At the MS0 level, a (0001) film of CrAl3 (about 9 Å thick) (remark: doubtful) shows a work function of 4.31 eV. According to DFT-PBEsol, a (100) slab of orthorhombic YNiAl2 (Cmmm) (10.4 Å thick film) has a work function of 4.22 eV. According to DFT-PBEsol, a (010) slab of monoclinic Ti3Mo5 (C2/m) (9.0 Å thick film) has a work function of 4.61 eV. According to vdW-DF-C09, the (11-20) surface of MgLaNi2Ga2 (P-3m1) (4.2 Å film) has a work function of 3.43 eV. According to HISS, the (001) surface of TiV (P4/nmm) (12.9 Å film) has a work function of 3.31 eV. When W (bcc, Im-3m) is measured, the work function is 5.25 eV ((110) face, thermionic emission). At the GAM level, a (110) slab of beta-W (15.1 Å thick film) shows a work function of 4.56 eV. According to DFT-HSE06, the (001) surface of TaRh (Pmma) (14.3 Å film) has a work function of 4.58 eV. According to BEEF-vdW, a (11-20) slab of hexagonal NbPtCu (P-6m2) (10.8 Å thick film) has a work function of 4.84 eV. At the r2SCAN+SOC level, the (100) surface of YTiIr2Al (I-4m2) (6.0 Å film) shows a work function of 3.87 eV. According to DFT-r2SCAN, a (101) slab of tetragonal TiTa (P4/mmm) (10.3 Å thick film) has a work function of 3.43 eV. As measured, Ag (Fm-3m) has a work function of 4.52 eV. According to r2SCAN+D3(BJ), a (10-11) slab of hcp Ag (10.9 Å thick film) has a work function of 4.27 eV. According to DFT (LDA), the (10-10) surface of BaPdAg2Ga4 (R-3m) (6.3 Å film) has a work function of 3.67 eV.